Calculated properties

hybrid DFT (HSE06) predicts that Cu4TiSc3 (space group P4/mmm) has a calculated bandgap of 0.0 eV.
PET-OMat-S (machine-learned potential) gives Ni2YGeP (space group I4mm) a K0 of 127 GPa.
DFT (PBEsol) predicts that Hg3CdSe4 (space group P-43m) has a highest zone-center phonon frequency of the computed cell of 177.5 cm-1 and a mixing enthalpy with respect to F-43m CdSe and F-43m HgSe of 3.259 meV/atom.
In the lab, unstrained CdHgC4N4S4 (I-4) shows a band gap of 3.27 eV. DD-r2SCANH predicts that CdHgC4N4S4 (space group I-4) (on the lattice of HgZnC4N4S4) has a calculated direct band gap of 5.008 eV.
DFT (PBEsol) gives Sn2Ca2AsP (space group P4mm) (remark: without LO-TO splitting) a maximum zone-center phonon frequency (no LO-TO splitting) of 333 cm-1.
DFT (r2SCAN) gives orthorhombic ZrSrO3 (space group Pnma) a lowest Γ-point phonon frequency excluding acoustic modes (imaginary reported as negative) of 95.35 cm-1, a direction-averaged optical dielectric constant of 4.246 and a long-wavelength refractive index n∞ averaged over polarisation directions of 2.061.
DFT (r2SCAN) predicts that CdZnMg4S6 (space group C2/m) (at 15 GPa) has a lowest Γ-point phonon frequency excluding acoustic modes (imaginary reported as negative) of 90.52 cm-1, a direction-averaged optical dielectric constant of 5.832 and a long-wavelength refractive index n∞ averaged over polarisation directions of 2.415.
HISS gives TlSiS3 (space group P-31m) (+1.5% biaxial strain in the (0001) plane) a calculated bandgap of 1.0 eV.
DFT (PBEsol) predicts that BaBO3 (space group P1) has a total (electronic + ionic) dielectric constant of 9.
PET-OMat-S (machine-learned potential) predicts that NiPdGe (space group P4/nmm) (+1.5% uniaxial strain along [110]) has a lowest Γ-point phonon frequency excluding acoustic modes (imaginary reported as negative) of 89.66 cm-1.
r2SCAN+rVV10 predicts that ZnAgNiSr (space group R3m) has an enthalpy of formation of -0.1 eV/atom.
DFT (PBEsol) gives CdZnH2O2F2 (space group Pm) a total (electronic + ionic) dielectric constant of 11.